Computed values

1. tetragonal Sr$_2$CaBN$_3$(110) slab [#123], slab thickness = 10.4 Å: rev-vdW-DF2 (remark: doubtful: it includes the strain energy of another functional's geometry) surface energy σ 0.64 J/m²
2. trigonal Ca$_2$H$_3$Br(11-20) slab [#164], slab thickness = 11.6 Å: HSE06 theoretical band gap E$_g$ 2.88 eV
3. Hg2Zn3Se2Te3 [R3m]: PET-OMAD-S (machine-learned potential) modulus of rigidity (Hill average) 18.67 GPa, aggregate Young's modulus Y (VRH) 49.70 GPa, elastic stiffness c11 78.82 GPa, elastic stiffness c12 35.74 GPa, elastic stiffness c13 31.07 GPa, elastic stiffness c33 86.88 GPa
4. rhombohedral Mg$_2$Cd$_2$S$_3$Se [#160], neutral vacant S site (site 1 of 3), simulation box of 32 atoms: LDA theoretical widest band gap in the vicinity of the Fermi level 1.113 eV, theoretical electronic gap between occupied and empty levels 1.113 eV
5. tetragonal Ni$_3$Cu$_4$ [#139], neutral vacant Cu site (site 2 of 2), Ni-rich case, periodic cell with 35 atoms: PBEsol energy of formation 1.54 eV
6. Mg3TiNi4 [P4/mmm], (110) surface, 10.5 Å film: AM05 vacuum work function 3.57 eV
7. orthorhombic Ga$_4$Al$_3$P$_7$ [#44], substitutional Sn impurity at the Ga site (site 1 of 2), substituted fraction x = 1/8: PBEsol+D3(BJ) theoretical widest band gap in the vicinity of the Fermi level 1.246 eV, theoretical electronic gap between occupied and empty levels 0.000 eV
8. Ga2Se3 [C2/m], sheet, 2 layers: r²SCAN hole effective mass (harmonic mean over directions) 0.383 m_0
9. Ti2PtNiAl2 [P-6m2], (11-20) surface, 8.7 Å film: HSE06 vacuum work function 4.78 eV
10. hexagonal Y$_5$Sb$_3$ [#193]: r²SCAN cell length a 8.979 Å, cell length c 6.338 Å [observed: a = 8.889, c = 6.326 Å (powder X-ray diffraction)]
11. tetragonal Ga$_2$SbBi [#115], substitutional Sn impurity at the Bi site, substituted fraction x = 1/8: mBEEF (remark: doubtful: it includes the strain energy of another functional's geometry) substitution energy 0.18 eV
12. sodalite-type ZnO: r²SCAN photon energy at which the absorption coefficient reaches 10 μm⁻¹ 3.447 eV, reflectance at 589 nm 10.51 %, RI at 589 nm 1.910, optical constant k at λ = 589 nm 0.264, RI at 193 nm 1.835, optical constant k at λ = 193 nm 0.366 [observed: ZnO (P63mc): refractive index = 2.01 (at 633 nm)]
13. rhombohedral NiAgCu$_2$ [#166]: PBEsol DOS within ~0.2 eV of E$_F$ 0.554 states/eV per atom, average Fermi velocity 5.276 10⁵ m/s, modulus of rigidity (Hill average) 56.96 GPa, aggregate Young's modulus Y (VRH) 153.0 GPa, elastic stiffness c11 263.3 GPa, elastic stiffness c12 124.3 GPa
14. orthorhombic Ag$_2$SiTe$_3$(010) slab [#36], slab thickness = 7.6 Å: WC CBM depth below vacuum 4.04 eV
15. monoclinic Ga$_3$Al$_2$P$_2$Sb$_3$(010) slab [#8], slab thickness = 8.3 Å: HSE06 theoretical minimum direct band gap 1.627 eV
16. orthorhombic BiSbS$_2$I$_2$ [#31], free-standing 2D crystal, layer number N = 1: r²SCAN+D3(BJ) (remark: doubtful: the k-points may have missed a band edge, or a crossing of bands) theoretical minimum direct band gap 2.035 eV
17. orthorhombic La$_3$Pd(100) slab [#62], slab thickness = 10.8 Å: r²SCAN surface energy σ 0.90 J/m²
18. rhombohedral Sb$_2$S$_2$Te [#166]: HSE06+D3 theoretical minimum direct band gap 1.363 eV
19. orthorhombic ZrTiTaGe$_2$ [#65]: BEEF-vdW theoretical band gap E$_g$ 0.00 eV
20. orthorhombic KNa$_4$I$_5$ [#71], substitutional Sr impurity at the K site, substituted fraction x = 1/5: HSE06 (remark: doubtful) substitution energy 1.18 eV
21. tetragonal Ni$_3$Pt$_5$Si$_4$ [#121]: HSEsol DOS within ~0.4 eV of E$_F$ 0.253 states/eV per atom, formation energy referenced to the I4/mmm phases of Pt$_2$Si and Ni$_2$Si -22.59 meV atom⁻¹
22. Cr$_2$Rh$_5$, slab cut parallel to the (001) plane, ~10 Å slab cut parallel to {11-23} of the hexagonal parent structure, with Ni occupying the outermost Rh sites: r²SCAN (remark: doubtful) vacuum work function 4.31 eV
23. tetragonal V$_2$S [#129], free-standing 2D crystal, layer number N = 1: vdW-DF2 DOS within ~0.2 eV of E$_F$ 0.819 states/eV per atom
24. Cd2SnO4 [Pbam], Ir substituting for Cd, 1 in 8: HSE06 theoretical widest band gap in the vicinity of the Fermi level 0.807 eV, theoretical electronic gap between occupied and empty levels 0.000 eV